{"formula": "FeCoGe2", "sg": "P21", "case": "on the lattice of FeCoSi2", "xc": "DFT-PBEsol", "mean distance to the nearest neighbour [Å]": 2.289, "mean distance from the Ge site to its 13 nearest neighbours [Å]": 2.532}
{"formula": "rock-salt InSe", "sg": "Fm-3m", "xc": "optB86b-vdW", "volume [Å³/atom]": 25.4}
{"formula": "Fe3KF10", "sg": "Pma2, orthorhombic", "xc": "PBE+U", "lattice constant a [Å]": 7.692, "lattice constant b [Å]": 6.511, "lattice constant c [Å]": 7.388}
{"formula": "GaIn2P3", "sg": "Imm2, orthorhombic", "xc": "HSE06@PBE", "calculated smallest direct gap [eV]": 1.627}
{"formula": "Al8CoY2", "sg": "P4/mmm, tetragonal", "xc": "CHGNet 0.3.0 (machine-learned potential)", "volume [Å³/atom]": 18.1}
{"formula": "OsRu3As8", "sg": "C2/m", "case": "on the lattice of OsRu3P8", "xc": "HSEsol", "remark": "doubtful: the step to a band edge, which was taken from another method's bands, may not hold here", "calculated band gap [eV]": 1.08}
{"formula": "cobalt(II) selenide (CoSe)", "sg": "Fm-3m, cubic", "case": "at p = 3 GPa", "xc": "DFT-r2SCAN", "volume [Å³/atom]": 14.5, "expt.": "CoSe (P63/mmc) at ambient pressure: volume 15.12 Å³/atom (diffraction)"}
{"formula": "NaCl-type rubidium bromide", "xc": "MS2", "calculated smallest direct gap [eV]": 4.943, "expt.": "optical gap 6.6 eV (lowest absorption peak)"}
{"formula": "InBi2Sb3S9", "case": "isolated sheet", "xc": "r2SCAN+rVV10", "calculated band gap [eV]": 1.09}
{"formula": "Al3Ga2InN6", "sg": "Cm, monoclinic", "case": "at p = 16 GPa", "xc": "PW91", "calculated smallest direct gap [eV]": 2.405}
{"formula": "TiHfSO", "sg": "P3m1, trigonal", "xc": "SevenNet-0 (machine-learned potential)", "bulk modulus [GPa]": 100}
{"formula": "AgNiMn2", "sg": "P4/mmm, tetragonal", "xc": "DFT-PBE", "net moment [μB/atom]": 2.11}
{"formula": "cubic BaTiO3", "sg": "Pm-3m", "case": "-2% uniaxial strain along [001]", "xc": "DFT (LDA)", "remark": "doubtful: the differences between the cells may be largely numerical noise or rounding", "mean electron mass [m_e]": 0.54, "expt.": "unstrained BaTiO3 (P4mm): electron mass 6.5 m_e"}
{"formula": "MoSTe", "sg": "R3m, rhombohedral", "case": "-1.6% isotropic strain within the (0001) plane", "xc": "rev-vdW-DF2", "lowest optical phonon at the zone centre (negative if imaginary) [cm⁻¹]": 159.4}
{"formula": "ZnHgS2", "sg": "P3m1, trigonal", "case": "-1.6% isotropic strain within the (0001) plane", "xc": "DFT (LDA)", "remark": "doubtful: the gap is so narrow that the bands may be crossed or inverted", "calculated band gap [eV]": 0.07}
{"formula": "ZrSSe", "case": "sheet", "xc": "PBEsol+SOC", "calculated band gap [eV]": 0.64}
{"formula": "Ta2LuLaO8", "sg": "C2, monoclinic", "case": "+2% isotropic strain within the (001) plane", "xc": "PET-OMat-S+D3(BJ) (machine-learned potential)", "energy relative to the unstrained cell [meV/atom]": 6.413, "mean in-plane stress, positive in tension [GPa]": 3.747}
{"formula": "Ti2WNbO8", "sg": "Immm, orthorhombic", "case": "+3% [100] uniaxial strain", "xc": "CHGNet 0.3.0 (machine-learned potential)", "volume [Å³/atom]": 11.6}
{"formula": "6H-silicon carbide", "case": "initial structure: P63mc, variant 2", "xc": "PBE+D3(BJ)", "remark": "without LO-TO splitting", "top optical phonon [cm-1]": 942, "expt.": "SiC (3C (zinc blende), F-43m): highest zone-centre phonon 797.5 cm⁻¹ (292 K, FTIR reflectance)"}
{"formula": "layered Li2MnO3", "sg": "C2/m", "case": "+1.6% uniaxial strain along [010]", "xc": "DFT (LDA)", "remark": "doubtful", "mean electron mass [m_e]": 3.65}
{"formula": "TiWO4", "sg": "Cmmm, orthorhombic", "case": "-2.4% [001] uniaxial strain", "xc": "DFT-PBE", "longest distance from O to its first shell of neighbours [Å]": 2.028, "mean transverse strain [%]": 0.710}
{"formula": "Cu5Ni", "sg": "P4/mmm, tetragonal", "case": "+1% [100] uniaxial strain, lateral dimensions fixed", "xc": "MEAM (force field)", "energy relative to the unstrained cell [meV/atom]": 0.879, "uniaxial stress, positive in tension [GPa]": 2.364}
{"formula": "AlGa5Sb6", "sg": "P3m1, trigonal", "xc": "HSE06@PBE", "calculated band gap [eV]": 0.72}
{"formula": "chromium trioxide (CrO3)", "sg": "Ama2, orthorhombic", "xc": "PBE+D3(BJ)", "lattice constant a [Å]": 5.747, "lattice constant b [Å]": 8.477, "lattice constant c [Å]": 4.788, "density [g/cm³]": 2.847, "mean distance to the nearest neighbour [Å]": 1.624, "expt.": "a = 5.743, b = 8.557, c = 4.789 Å (diffraction, on the paper's own axes), density 2.8 g/cm³"}